{"formula": "H₆NaPrRu", "sg": "#216", "xc": "r²SCAN+SOC", "total magnetic moment per atom [μ_B/atom]": 0.22}
{"formula": "ZrW2C3", "sg": "Immm", "xc": "DFT (PBEsol)", "average DOS within approximately ±0.2 eV of the Fermi level [states/eV per atom]": 0.437}
{"formula": "AsLi₃Se₄", "sg": "#215", "xc": "DFT (PBEsol)", "mean atomic volume [Å³/atom]": 23.8}
{"formula": "BaPd₂Sb₂Zr", "sg": "#164", "case": "-1.5% biaxial strain in the (0001) plane", "xc": "MS-PBEl", "mean atomic volume [Å³/atom]": 24.4}
{"formula": "Cl₆In₂RbY", "sg": "#146", "xc": "HSE06 hybrid DFT", "mean atomic volume [Å³/atom]": 35.8}
{"formula": "Zr2Ti2BiSb", "sg": "I4mm", "xc": "SevenNet-0 (machine-learned potential)", "elastic constant C44 [GPa]": 32.58, "Poisson's ratio (Voigt–Reuss–Hill average)": 0.400, "longitudinal wave velocity of the polycrystalline aggregate [km s⁻¹]": 4.279, "vt (polycrystal) [km s⁻¹]": 1.748, "Debye temperature from elastic constants [K]": 212.4}
{"formula": "AgGdGe", "sg": "#194", "xc": "PET-OMat-S (machine-learned potential)", "bulk elastic modulus [GPa]": 73}
{"formula": "AlNi₂V", "sg": "#123", "case": "+1% biaxial strain in the (001) plane", "xc": "r2SCAN meta-GGA", "mean atomic volume [Å³/atom]": 11.8}
{"formula": "CrN₆NbW₄", "sg": "#187", "case": "spins alternating (0001) planes", "xc": "HSE06 hybrid DFT", "remark": "doubtful: the cells may be in different spin or electronic states, so their differences needn't come from the stated change", "total energy with respect to the ferromagnetically initialized calculation [meV per Cr atom]": 1.69}
{"formula": "Hf₈NiPd", "sg": "#123", "case": "+2% uniaxial strain along [110], other dimensions held", "xc": "DFT (PBEsol)", "average DOS within approximately ±0.2 eV of the Fermi level [states/eV per atom]": 1.028, "strain energy [meV per atom]": 3.703, "σ_uniaxial (tensile > 0) [GPa]": 3.434}
{"formula": "4H-SZn", "xc": "DD-PBE0", "theoretical band gap Eg [eV]": 3.36, "experimental value": "band gap = 3.85 eV (4H)"}
{"formula": "CuAg6Sb2", "sg": "P-62m", "xc": "SG4", "enthalpy of formation [eV atom⁻¹]": 0.14}
{"formula": "MnNbO₆Sr₂", "sg": "#225", "xc": "DFT-LDA", "total magnetic moment per atom [μ_B/atom]": 0.31}
{"formula": "Ga₂NP", "sg": "#26", "xc": "evGW0@r²SCAN", "theoretical direct gap Eg,dir [eV]": 1.313}
{"formula": "MoN", "sg": "#194", "case": "+0.8% uniaxial strain along [1-100]", "xc": "PET-OMat-S (machine-learned potential)", "mean atomic volume [Å³/atom]": 10.1, "experimental value": "unstrained MoN (P63mc): volume = 10.01 Å³/atom (diffraction)"}
{"formula": "FeMn₇", "sg": "#225", "xc": "WC", "average DOS within approximately ±0.2 eV of the Fermi level [states/eV per atom]": 1.413}
{"formula": "AuO₅PZr", "sg": "#15", "case": "on the lattice of AgZrPO5", "xc": "r2SCAN meta-GGA", "theoretical direct gap Eg,dir [eV]": 2.377}
{"formula": "Au₂LaPt", "sg": "#15", "xc": "rMS-RPBEl", "average DOS within approximately ±0.2 eV of the Fermi level [states/eV per atom]": 0.437}
{"formula": "CuGeLu₃S₇", "sg": "#173", "case": "at 5 GPa", "xc": "MACE-MPA-0+D3(BJ) (machine-learned potential)", "mean atomic volume [Å³/atom]": 17.9}
{"formula": "Te₂Ti", "sg": "#194", "xc": "rev-vdW-DF2", "mean atomic volume [Å³/atom]": 27.4, "experimental value": "Te2Ti (P-3m1): volume = 26.76 Å³/atom (diffraction)"}
{"formula": "Nb6MnMg", "sg": "Pm-3", "case": "-0.8% uniaxial strain along [111]", "xc": "HSE06 hybrid DFT", "theoretical band gap Eg [eV]": 0.00}
{"formula": "As₃Ca₆P", "sg": "#8", "xc": "r2SCAN meta-GGA", "electron effective mass [m₀]": 0.60}
{"formula": "alpha-quartz O₂Si", "sg": "#154", "xc": "non-SCC DFTB (tight binding)", "relative energy E_rel (reference: P3121 structure) [meV per atom]": 0.00}
{"formula": "Al₈Ni₃Rh₃Ru₂", "sg": "#123", "case": "+0.5% biaxial strain in the (001) plane", "xc": "r²SCAN+SOC", "average DOS within approximately ±0.4 eV of the Fermi level [states/eV per atom]": 0.330, "strain energy [meV per atom]": 0.735, "⟨σ∥⟩ (tension positive) [GPa]": 1.700}